DFT results

| Formula | Symmetry | System | Theory | Remark | Result | experiment |
|---|---|---|---|---|---|---|
| ordered In₀.₅Ga₀.₅Se | R3̄m, #166 | - | PBEsol | - | density of states N(E) averaged over approximately E_F ± 0.4 eV 0.364 states/eV per atom; total energy with respect to the P4/mmm-ordered phase -12.51 meV atom⁻¹ | - |
| BaSbO₃ | C2/m, #12 | uniaxially strained by +1.5% along [001] | PBEsol | - | average volume per atom 15 Å³/atom | - |
| Li₂NaTaSe₂S₂ | Fmm2, #42 | - | GW (G0W0@HSE06) | - | calculated VBM–CBM gap 4.2 eV | - |
| HfMoNb intermetallic | P4/nmm, #129 | - | PET-OMAD-S (machine-learned potential) | - | modulus of rigidity (Hill average) 39.26 GPa; aggregate Young's modulus Y (VRH) 107.4 GPa; second-order elastic constant C11 223.9 GPa; second-order elastic constant C12 107.0 GPa; second-order elastic constant C13 90.58 GPa; second-order elastic constant C33 201.9 GPa | - |
| AsOF | P2₁/c, #14 | - | rev-vdW-DF2 | - | average volume per atom 16 Å³/atom | - |
| Au2CuBi | P4/mmm | - | PBEsol | - | average volume per atom 19 Å³/atom | - |
| calcium lithium phosphide (CaLiP) | P6₃/mmc, #194 | - | LDA | - | ΔH_f -1.1 eV atom⁻¹ | - |
| SnTe (tin telluride) | P6₃/mmc, #194 | wurtzite-type initial configuration | OFR2 | - | calculated minimum direct band gap 0.497 eV | SnTe (rock salt, Fm-3m): band gap = 0.18 eV |
| InGa6P7 | I-4m2 | - | PBEsol | - | m_e* 0.29 m_e | - |
| Ni₂CuAl₄ intermetallic | I4/mmm, #139 | - | PET-OMat-S (machine-learned potential) | - | bulk modulus B 106 GPa | - |
| Cr2B | I4/mcm | +2% biaxial strain in the (001) plane, other dimensions held | MS-PBEl | - | density of states N(E) averaged over approximately E_F ± 0.2 eV 0.768 states/eV per atom; strain energy per atom 15.59 meV atom⁻¹; avg. in-plane stress (+ = tension) 13.05 GPa | - |
| lutetium scandium thallium selenide (LuScTl₂Se₄) | P2/m, #10 | - | PBEsol | - | bulk modulus B 48 GPa | - |
| PbSn4S5 | C2/m | on the lattice of PbSn4Se5 | r²SCAN | - | average nearest-neighbor distance 2.791 angstrom; average distance from the S site to its 6 nearest neighbors 3.029 angstrom | - |
| CoSiPt₄ | Cmmm, #65 | - | PBEsol | - | theoretical density 17.49 g/cm³; average nearest-neighbor distance 2.554 angstrom; unit-cell parameter a 3.902 angstrom; b lattice parameter 11.01 angstrom; lattice parameter c 3.833 angstrom; average distance from the Si site to its 12 nearest neighbors 2.623 angstrom | - |
| Pb3Zn4Te7 | Cm | - | PBE0 | - | calculated minimum direct band gap 2.254 eV | - |
| C₁₈H₁₀Cl₂O₂S₂ | P1̄, #2 | uniaxially strained by +0.75% along [100] | r²SCAN | - | m_e* 5.41 m_e | - |
| Li₂TlAsS₄ | I4̄2m, #121 | +1.5% (100) biaxial strain | HSE06 | - | lattice parameter c 8.464 angstrom; theoretical density 3.774 g/cm³; average nearest-neighbor distance 2.384 angstrom; shortest Tl–X distance (X in the first shell) 3.170 angstrom; longest Tl–neighbour distance in the first coordination sphere 3.464 angstrom; strain perpendicular to the (100) plane -1.296 % | - |
| C₃H₆N₆O₅ | P2₁/c, #14 | - | r2SCAN+D3(BJ) | - | longest N–neighbour distance in the first coordination sphere 1.390 angstrom | - |
| Ge₂SiC₂ | C2/m, #12 | - | r²SCAN | - | theoretical density 4.785 g/cm³; average nearest-neighbor distance 1.795 angstrom; unit-cell parameter a 13.58 angstrom; b lattice parameter 2.991 angstrom; lattice parameter c 7.438 angstrom; β (conventional cell) 114.9 degrees | - |
| palladium niobium selenide (PdNb₂Se₆) | - | 2D slab | r²SCAN | - | density of states N(E) averaged over approximately E_F ± 0.2 eV 0.153 states/eV per atom | - |
| CsK2TlCl4 | P2/m | +1.5% biaxial strain in the (010) plane, other dimensions held | PBEsol | - | m_e* 0.67 m_e | - |
| calcium silver bismuth phosphide (Ca₃Ag₃BiP₂) | P6̄, #174 | - | LDA | - | bulk modulus B 74 GPa | - |
| MnPt₄Co₅ intermetallic | P4/m, #83 | - | SevenNet-0 (machine-learned potential) | - | modulus of rigidity (Hill average) 54.19 GPa; aggregate Young's modulus Y (VRH) 148.5 GPa; second-order elastic constant C11 257.2 GPa; second-order elastic constant C12 155.0 GPa; second-order elastic constant C13 167.3 GPa; second-order elastic constant C33 227.9 GPa | - |
| hafnium titanium iridium oxide (Hf₂TiIrO₈) | C2/m, #12 | -4.5% (001) biaxial strain | vdW-DF2 | - | density of states N(E) averaged over approximately E_F ± 0.4 eV 0.377 states/eV per atom; spin polarization around the Fermi energy -35.84 %; maximum local spin moment 0.590 μ_B | - |
| zirconium cobalt phosphide (ZrCo₂P₂) | P3̄m1, #164 | - | MACE-MPA-0 (machine-learned potential) | - | ΔH_f -0.9 eV atom⁻¹ | - |
| CrFe₂Ni₉ intermetallic | P4/mmm, #123 | - | SevenNet-l3i5 (machine-learned potential) | - | second-order elastic constant C44 107.3 GPa; VRH Poisson's ratio 0.321; polycrystalline P-wave velocity 5.928 km s⁻¹; transverse acoustic velocity v_T in polycrystalline form 3.046 km s⁻¹; Debye temperature from elastic constants 455.3 K | - |
| In₇AlAs₂Sb₆ | Pm, #6 | lattice fixed to that of Ga₇AlAs₂Sb₆ | HSE06 | doubtful: the cells may differ in a second way, such as a distortion that only some of them made, so their differences needn't come from the stated change | calculated minimum direct band gap 0.769 eV | - |
| TaTi3 | I4/mmm | - | TPSS | - | density of states N(E) averaged over approximately E_F ± 0.2 eV 1.544 states/eV per atom; mean Fermi velocity ⟨v_F⟩ 3.063 10⁵ m/s | - |
| Ta2C | I4/mcm | - | HSE06 | - | density of states N(E) averaged over approximately E_F ± 0.2 eV 0.371 states/eV per atom | - |
| Ta₄Mo₃Ir intermetallic | Pmmm, #47 | +1.6% (001) biaxial strain | r²SCAN | - | average volume per atom 17 Å³/atom | - |
| S (sulfur) | P1̄, #2 | pressurized to 1.5 GPa | HSE12s | - | calculated minimum direct band gap 3.176 eV | - |
| KClF₆ | R3̄m, #166 | -0.8% (112̄0) biaxial strain | HSE06 | - | calculated minimum direct band gap 4.548 eV; strain energy per atom 0.442 meV atom⁻¹; avg. in-plane stress (+ = tension) -0.253 GPa | - |